{"compound": "monoclinic barium bismuth oxide", "space_group": "C2/m", "system": "under biaxial strain of +1.2% in the (010) plane", "method": "DFT-r2SCAN", "volume per atom [Å³ per atom]": 16.9, "measured": "unstrained BaBiO3 (C2/m): volume = 16.51 Å³/atom (diffraction)"}
{"compound": "Ba3MgNb2O9", "space_group": "P-3m1", "system": "-1.2% uniaxial strain along [0001]", "method": "DFT-PBEsol", "CBM effective mass [m0]": 0.70}
{"compound": "LiInO", "space_group": "P4/mmm", "system": "under biaxial strain of -1.6% in the (110) plane", "method": "PBE+D3(BJ)", "density of states within about 0.2 eV of the Fermi energy [states/eV per atom]": 0.138}
{"compound": "Zr2LaNaO6", "space_group": "I-42m", "system": "under biaxial strain of +1.5% in the (001) plane", "method": "SevenNet-0 (machine-learned potential)", "energy difference ΔE with respect to the unstrained lattice [meV atom⁻¹]": 4.904, "average in-plane stress (tensile positive) [GPa]": 3.678}
{"compound": "SnSSe", "space_group": "Cm", "method": "HSE06@PBE", "calculated Eg [eV]": 1.44, "measured": "SnSSe (alloy, P-3m1): band gap = 1.59 eV (nanostructure, diffuse reflectance)"}
{"compound": "GeSiAs2Cl2", "space_group": "Pmm2", "method": "r²SCAN+D3(BJ)", "volume per atom [Å³ per atom]": 25.4}
{"compound": "rock-salt sodium fluoride", "system": "[001]–[110] shear strain: +3%", "method": "DFT-PBE", "mean distance to the closest neighbouring atom [angstrom]": 2.358, "shortest Na–neighbor distance in the first coordination shell [angstrom]": 2.358, "longest Na bond length in the first coordination shell [angstrom]": 2.358}
{"compound": "SnSe2", "space_group": "P42/mnm", "method": "DFT (LDA)", "calculated Eg [eV]": 0.00, "measured": "SnSe2 (P-3m1): band gap = 1.2 eV (300 K, optical absorption)"}
{"compound": "ZrTiO4 (zirconium titanate)", "space_group": "I-4m2", "system": "under uniaxial strain of +1% in the [110] direction, other dimensions fixed", "method": "rigid-ion Morse (force field)", "energy difference ΔE with respect to the unstrained lattice [meV atom⁻¹]": 1.292, "uniaxial stress (tension positive) [GPa]": 3.180}
{"compound": "MoW3S8", "space_group": "P-6m2", "system": "under biaxial strain of -2.25% in the (0001) plane", "method": "HSE06@PBE", "calculated Eg [eV]": 1.36, "measured": "Mo0.25W0.75S2 (alloy, P63/mmc): band gap = 2.27 eV (1 layer, 300 K, scanning tunnelling spectroscopy)"}
{"compound": "beta-divanadium hydride", "space_group": "C2/m", "system": "under biaxial strain of +1.5% in the (001) plane", "method": "PET-MAD-S 1.6 (machine-learned potential)", "volume per atom [Å³ per atom]": 9.6}
{"compound": "ZrPCl", "space_group": "P-4m2", "system": "under 2 GPa pressure", "method": "DFT-HSE06", "calculated Eg [eV]": 1.24}